* monoclinic Ca3SrSiGeO8 (C2, #5): DFT-r2SCAN (remark: doubtful) mh* (harmonic average over directions) 1.930 m0
* Cd2Zn2STe3 (Pm), on the lattice of Hg2Zn2STe3: DFT-r2SCAN (remark: without LO-TO splitting) maximum zone-center phonon frequency (no LO-TO splitting) 243 cm⁻¹
* Rh2Co3Ni (C2/m), -1% uniaxial strain along [001]: DFT (LDA) calculated electronic band gap 0.00 eV
* monoclinic In5P2As3 (Cm, #8), pressurized to 1.5 GPa: DFT-PBEsol (remark: doubtful: the gap is so narrow that the bands may be crossed or inverted) calculated electronic band gap 0.08 eV; vs measured: In5P2As3 (alloy, F-43m): band gap = 0.79 eV (film, 77 K, photoluminescence)
* hexagonal NaS (P-6m2, #187): DD-RSH-CAM calculated electronic band gap 2.97 eV
* zinc-blende BeSe (F-43m), +3.38% shear strain between [001] and [110]: WC calculated smallest direct gap 3.975 eV; vs measured: unstrained BeSe (zincblende, F-43m): smallest direct gap = 5.5 eV (direct gap at zone centre)
* Y6Hg2AlIn3 (I4mm): DFT-r2SCAN calculated electronic band gap 0.00 eV
* rhombohedral W2Sr2BaO9 (R3m, #160): DFT (LDA) formation energy -3.15 eV per atom
* Ag2ZnSiS4 (Pc), -3% uniaxial strain along [001]: DFT-HSE06 calculated smallest direct gap 3.061 eV, strain energy Es 3.327 meV/atom, longitudinal stress in uniaxial tension (+) or compression (−) -1.619 GPa; vs measured: unstrained Ag2ZnSiS4 (Pc): optical gap = 3.28 eV
* B1 NbC: optB88-vdW density of states within about 0.2 eV of the Fermi energy 0.379 states/eV per atom, average band velocity magnitude at EF 7.855 10⁵ m/s
* trigonal GaBP2 (P3m1, #156), biaxially strained by +3% in the (0001) plane: DFT-HSE06 calculated electronic band gap 0.97 eV
* hexagonal Ru3LaB2 (P6/mmm, #191): DFT-r2SCAN formation energy -0.45 eV per atom
* InGa3Al3P7 (R3m), on the lattice of InGa3Al3As7: HSEsol calculated smallest direct gap 1.449 eV
* monoclinic Hg3MgS2Te2 (Pm, #6), (001) in-plane biaxial strain of +1.6%, no out-of-plane cell relaxation: SevenNet-l3i5 (machine-learned potential) (remark: without LO-TO splitting) maximum zone-center phonon frequency (no LO-TO splitting) 292 cm⁻¹
* monoclinic Ti2LaNaO6 (C2/m, #12): SCAN conduction-band effective mass 1.60 m0
* rhombohedral GaYSe2 (R-3m, #166): WC B0 45 GPa
* tetragonal HgBa2 (I4/mmm, #139): MACE-MPA-0 (machine-learned potential) (remark: without LO-TO splitting) maximum zone-center phonon frequency (no LO-TO splitting) 86 cm⁻¹
* orthorhombic Zn4YMg (Immm, #71): HISS softest optical mode frequency at q = 0 (negative if unstable) -62.16 cm⁻¹
* monoclinic Al6WMoTi4 (C2/m, #12): DFT-PBEsol density of states within about 0.4 eV of the Fermi energy 0.610 states/eV per atom, Hill-averaged shear modulus GH 65.79 GPa, VRH Young's modulus 170.8 GPa, max. Γ phonon freq. (computed cell) 364.7 cm⁻¹, mixing enthalpy with respect to Cmmm Ti2MoAl3 and Cmmm Ti2WAl3 0.419 meV/atom, Poisson's ratio νH in the Hill approximation 0.298
* trigonal Nb3Hf2N4 (P-3m1, #164): DFT-PBEsol atomic volume 11.9 Å³ per atom
* Ag2Ga2Se3Te (C2): optB88-vdW (remark: doubtful: it includes the strain energy of another functional's geometry) formation energy -0.37 eV per atom
* rhombohedral GaInAsSb (R3m, #160): DFT-PBEsol (remark: without LO-TO splitting) maximum zone-center phonon frequency (no LO-TO splitting) 216 cm⁻¹
* tetragonal GaPtCoTi (I-4m2, #119), pressurized to 8 GPa: MACE-MPA-0 (machine-learned potential) softest optical mode frequency at q = 0 (negative if unstable) 125.6 cm⁻¹
* In3TeIS (P3m1): rev-vdW-DF2 atomic volume 30.7 Å³ per atom